{"formula": "Mg10TlPb", "sg": "C2", "xc": "r²SCAN", "volume [Å³ per atom]": 23.0}
{"formula": "ZrGeO4", "sg": "P4/nbm", "measured": "ZrGeO4 (I41/a): volume = 10.41 Å³/atom (diffraction)", "xc": "GGA-PBEsol", "volume [Å³ per atom]": 10.3}
{"formula": "WMoO6", "sg": "P4/n", "case": "+0.5% biaxial strain in the (001) plane", "xc": "TPSS", "volume [Å³ per atom]": 14.2}
{"formula": "M-YTaO4", "measured": "YTaO4 (P2/c): volume = 12.21 Å³/atom (diffraction)", "xc": "GGA-PBE", "volume [Å³ per atom]": 12.5}
{"formula": "HfWTi2O8", "sg": "C222", "case": "+1% biaxial strain in the (001) plane", "xc": "GGA-PBEsol", "volume [Å³ per atom]": 12.4}
{"formula": "Li2InPb", "sg": "Fm-3m", "xc": "GGA-PBE", "volume [Å³ per atom]": 21.1}
{"formula": "RuCoSnAl", "sg": "P4mm", "case": "-1% biaxial strain in the (001) plane", "xc": "CHGNet 0.3.0 (machine-learned potential)", "volume [Å³ per atom]": 14.4}
{"formula": "FeCoPtNi", "sg": "Pmmm", "case": "-1.6% uniaxial strain along [001]", "xc": "EAM (force field)", "volume [Å³ per atom]": 11.7}
{"formula": "fluorite-type PtAl2", "sg": "Fm-3m", "measured": "volume = 17.20 Å³/atom (diffraction)", "xc": "PET-OMat-S (machine-learned potential)", "volume [Å³ per atom]": 17.6}
{"formula": "NaZnAs", "sg": "P4/nmm", "case": "+2.25% biaxial strain in the (001) plane", "xc": "GGA-PBE", "volume [Å³ per atom]": 21.5}
{"formula": "ScInO3", "sg": "R-3", "xc": "GGA-PBEsol", "volume [Å³ per atom]": 13.1}
{"formula": "In2NP", "sg": "P3m1", "xc": "GGA-PBEsol", "volume [Å³ per atom]": 20.0}
{"formula": "K2ClBr", "sg": "R-3m", "xc": "PET-OMat-S+D3(BJ) (machine-learned potential)", "volume [Å³ per atom]": 33.0}
{"formula": "HfMoN2", "sg": "P-6m2", "case": "at 5 GPa", "xc": "rev-vdW-DF2", "volume [Å³ per atom]": 10.8}
{"formula": "Cd2SSe", "sg": "P3m1", "case": "+0.5% biaxial strain in the (0001) plane", "xc": "GGA-PBEsol", "volume [Å³ per atom]": 26.6}
{"formula": "Ti3MoAl8", "sg": "Amm2", "case": "+1.5% uniaxial strain along [100]", "xc": "MACE-MPA-0 (machine-learned potential)", "volume [Å³ per atom]": 15.6}